{"compound": "zinc-blende BeSe", "space_group": "F-43m, cubic", "method": "r2SCAN", "CBM effective mass [m0]": 0.35}
{"compound": "Ca4 Ni1 Se6", "space_group": "R-3c, rhombohedral", "method": "PET-OMAD-S (machine-learned potential)", "bulk modulus B0 [GPa]": 38}
{"compound": "Co3 Fe1 Pd3", "space_group": "R3m, rhombohedral", "method": "PBEsol", "total magnetic moment per atom [Bohr magnetons per atom]": 1.3}
{"compound": "Ba3 Nb2 O9 Sr1", "space_group": "P6_3/mmc, hexagonal", "system": "(0001) biaxial strain, ε = +2%", "method": "SevenNet-l3i5 (machine-learned potential)", "volume per atom [Å³ per atom]": 18, "measured": "unstrained Ba3 Nb2 O9 Sr1 (P63/mmc): volume 16.33 Å³/atom (diffraction)"}
{"compound": "LuYAsSb", "space_group": "R3m", "system": "on the lattice of LaYAsSb", "method": "HISS", "calculated E_gap [eV]": 0.0}
{"compound": "Hg3 S6 Se2 Zn5", "space_group": "P3m1, trigonal", "system": "(0001) biaxial strain, ε = -0.8%", "method": "r2SCAN", "remark": "doubtful: the cell may not be fully relaxed", "minimum distance from Se to its nearest neighbors [Å]": 2.435, "longest Se–neighbour distance in the first coordination sphere [Å]": 2.623}
{"compound": "Ag3 Co3 Pt1 Rh1", "space_group": "P-4m2, tetragonal", "method": "BEEF-vdW", "DOS within ~0.2 eV of EF [states/eV per atom]": 1.165, "spin polarization near the Fermi level [%]": -70.11, "largest on-site spin moment [Bohr magnetons]": 1.928}
{"compound": "Ni3 Pt1 Si4 Zr2", "space_group": "P-4m2, tetragonal", "method": "vdW-DF2", "DOS within ~0.2 eV of EF [states/eV per atom]": 0.490}
{"compound": "O4 Si1 Sn1", "space_group": "F-43m, cubic", "method": "MACE-MPA-0 (machine-learned potential)", "volume per atom [Å³ per atom]": 23}
{"compound": "Nb1 S2", "space_group": "R-3m, rhombohedral", "system": "(0001) biaxial strain, ε = -1.2%", "method": "LDA", "volume per atom [Å³ per atom]": 18}
{"compound": "I3 Y1", "system": "free-standing 2D crystal, cell parameters taken from NpI3", "method": "PBEsol+SOC", "calculated lowest direct band-gap energy E_dir [eV]": 1.824}
{"compound": "Ce2 Cl5 O2", "space_group": "Cmmm, orthorhombic", "method": "r2SCAN", "longest Cl–neighbour distance in the first coordination sphere [Å]": 3.519}
{"compound": "Al6 N5 Sb1", "space_group": "R3, rhombohedral", "method": "PBEsol", "remark": "without LO-TO splitting", "highest-frequency Γ mode without LO–TO splitting [1/cm]": 678}
{"compound": "Fe3 Ni4 Pt1", "space_group": "Pmmm, orthorhombic", "method": "WC", "total magnetic moment per atom [Bohr magnetons per atom]": 1.4}
{"compound": "MgCu2SiS4", "space_group": "I-42m", "method": "DD-r2SCANH", "calculated E_gap [eV]": 3.2, "measured": "MgCu2SiS4 (orthorhombic, Pmn21): band gap 3.2 eV"}
{"compound": "Cd1 H12 O9 Te1", "space_group": "R3, rhombohedral", "system": "under 3 GPa", "method": "DSH", "calculated E_gap [eV]": 7.8}
{"compound": "I1 O6 Sr1 Tl1", "space_group": "P312, trigonal", "system": "-2% uniaxial deformation along [1-100]", "method": "PET-OMAD-S+D3(BJ) (machine-learned potential)", "volume per atom [Å³ per atom]": 15}
{"compound": "Ge7 Si1", "space_group": "P-4m2, tetragonal", "system": "(001) biaxial strain, ε = -0.8%", "method": "B3LYP", "remark": "doubtful: the k-mesh, or the interpolation on it, may be too coarse", "calculated lowest direct band-gap energy E_dir [eV]": 1.584}
{"compound": "Pt3ZnSb2", "space_group": "Cmcm", "method": "r2SCAN+rVV10+SOC", "DOS within ~0.4 eV of EF [states/eV per atom]": 0.378}
{"compound": "Co4 Ni3 Pd3", "space_group": "P3m1, trigonal", "system": "-2% uniaxial deformation along [11-20]", "method": "r2SCAN", "DOS within ~0.2 eV of EF [states/eV per atom]": 0.991, "spin polarization near the Fermi level [%]": -70.37, "largest on-site spin moment [Bohr magnetons]": 2.049}
{"compound": "Ca1 P4 Sc2 Ti1", "space_group": "P2/m, monoclinic", "method": "MACE-MPA-0 (machine-learned potential)", "min. optical phonon freq. at Γ (imag. as negative) [1/cm]": 106.8}
{"compound": "C2 Lu1 Pt1", "space_group": "P4/nmm, tetragonal", "method": "PBEsol", "remark": "without LO-TO splitting", "highest-frequency Γ mode without LO–TO splitting [1/cm]": 1400}
{"compound": "B2 Ca1 S6 Y1", "space_group": "R-3, rhombohedral", "system": "under 2 GPa", "method": "r2SCAN+rVV10", "calculated E_gap [eV]": 0.0}
{"compound": "Ag1 Au1 K2 S2", "space_group": "C2/m, monoclinic", "method": "DSH", "calculated lowest direct band-gap energy E_dir [eV]": 4.273}
{"compound": "B4 Cu2 Mo1", "space_group": "Immm, orthorhombic", "method": "r2SCAN", "ρ [g/cm³]": 7.101, "mean nearest-neighbour (NN) spacing [Å]": 1.950, "unit-cell parameter a [Å]": 3.041, "lattice constant b [Å]": 3.201, "unit-cell parameter c [Å]": 12.79, "average distance from the Cu site to its 7 nearest neighbors [Å]": 2.272}
{"compound": "Co3 Cu2 Ni1", "space_group": "C2/m, monoclinic", "system": "cell parameters taken from Co3Cu2Al", "method": "PBEsol", "remark": "doubtful: the average over energy may be far from the value at the Fermi level itself, and can even change the other way", "DOS within ~0.2 eV of EF [states/eV per atom]": 1.076}
{"compound": "Al1 Ga1 La1 Zn2", "space_group": "Imm2, orthorhombic", "system": "(001) biaxial strain, ε = +0.5%", "method": "PBEsol", "DOS within ~0.2 eV of EF [states/eV per atom]": 0.295, "ΔE vs. the undeformed cell [meV/atom]": 0.242, "average in-plane stress (tensile positive) [GPa]": 0.545}
{"compound": "Au1 Ta3", "space_group": "Cmmm, orthorhombic", "system": "under 8 GPa", "method": "HSE12s", "calculated E_gap [eV]": 0.0, "measured": "Au1 Ta3 (A15, Pm-3n) at ambient pressure: band gap 0 eV (a metal, no gap)"}
{"compound": "Au1 Pt3 Y2", "space_group": "P4mm, tetragonal", "system": "cell parameters taken from Y2AuAg3", "method": "HSE06", "calculated E_gap [eV]": 0.0}
{"compound": "Zr2TiCo2Si3", "space_group": "Cmc21", "system": "+2% biaxial strain in the (001) plane", "method": "HSE06", "volume per atom [Å³ per atom]": 15}
{"compound": "Br2 Ge1 I2 Rb2", "space_group": "I4/mmm, tetragonal", "system": "(001) biaxial strain, ε = +2%", "method": "LDA", "CBM effective mass [m0]": 0.17}
{"compound": "Li2 Se2 Sr1", "space_group": "I4_1/amd, tetragonal", "method": "evGW@r2SCAN", "calculated lowest direct band-gap energy E_dir [eV]": 4.391}